{"compound": "Pb8S3Se5", "space_group": "Pmm2", "method": "r²SCAN", "theoretical density [g/cm3]": 7.842, "mean nearest-neighbour (NN) spacing [Å]": 3.023, "unit-cell parameter a [Å]": 4.310, "unit cell dimension b [Å]": 12.24, "cell parameter along the c axis [Å]": 8.624}
{"compound": "Na2NbBiO6", "space_group": "R-3, no. 148", "method": "GGA-PBEsol", "theoretical density [g/cm3]": 5.904, "mean nearest-neighbour (NN) spacing [Å]": 2.059, "unit-cell parameter a [Å]": 5.594, "cell parameter along the c axis [Å]": 13.82, "average Na-site bond length (3 nearest neighbors) [Å]": 2.333}
{"compound": "As4AlGaN3P3", "space_group": "P3m1, no. 156", "method": "DFT-LDA", "theoretical density [g/cm3]": 4.064, "mean nearest-neighbour (NN) spacing [Å]": 2.119, "unit-cell parameter a [Å]": 3.262, "cell parameter along the c axis [Å]": 47.12, "average first-shell bond length around the As site [Å]": 2.363}
{"compound": "InGaN2", "space_group": "P-4m2", "method": "GGA-PBE", "theoretical density [g/cm3]": 6.380, "mean nearest-neighbour (NN) spacing [Å]": 2.041, "unit-cell parameter a [Å]": 3.380, "cell parameter along the c axis [Å]": 4.843, "average N-site bond length (4 nearest neighbors) [Å]": 2.082}
{"compound": "HfZrSi2Se8", "space_group": "C222", "method": "r²SCAN", "theoretical density [g/cm3]": 5.013, "mean nearest-neighbour (NN) spacing [Å]": 2.481, "unit-cell parameter a [Å]": 7.137, "unit cell dimension b [Å]": 12.45, "cell parameter along the c axis [Å]": 7.137, "average Si-site bond length (6 nearest neighbors) [Å]": 2.503}
{"compound": "Fe2AlB2", "space_group": "Cmmm, no. 65", "method": "GGA-PBEsol", "theoretical density [g/cm3]": 5.927, "mean nearest-neighbour (NN) spacing [Å]": 2.001, "unit-cell parameter a [Å]": 2.901, "unit cell dimension b [Å]": 11.01, "cell parameter along the c axis [Å]": 2.813, "average Fe-site bond length (6 nearest neighbors) [Å]": 2.134, "experimental value": "a = 2.926, b = 11.028, c = 2.866 Å (powder X-ray diffraction, on the paper's own axes)"}
{"compound": "hcp Nb", "space_group": "P63/mmc", "method": "GGA-PBEsol", "theoretical density [g/cm3]": 8.579, "mean nearest-neighbour (NN) spacing [Å]": 2.832, "unit-cell parameter a [Å]": 2.832, "cell parameter along the c axis [Å]": 5.176, "average Nb-site bond length (12 nearest neighbors) [Å]": 2.947, "experimental value": "Nb (bcc, Im-3m): density = 8.56 g/cm³"}
{"compound": "ordered In1.5Al0.5O3", "space_group": "R3, no. 146", "method": "GGA-PBEsol", "theoretical density [g/cm3]": 6.710, "mean nearest-neighbour (NN) spacing [Å]": 1.996, "unit-cell parameter a [Å]": 5.337, "cell parameter along the c axis [Å]": 14.07, "average In-site bond length (6 nearest neighbors) [Å]": 2.194}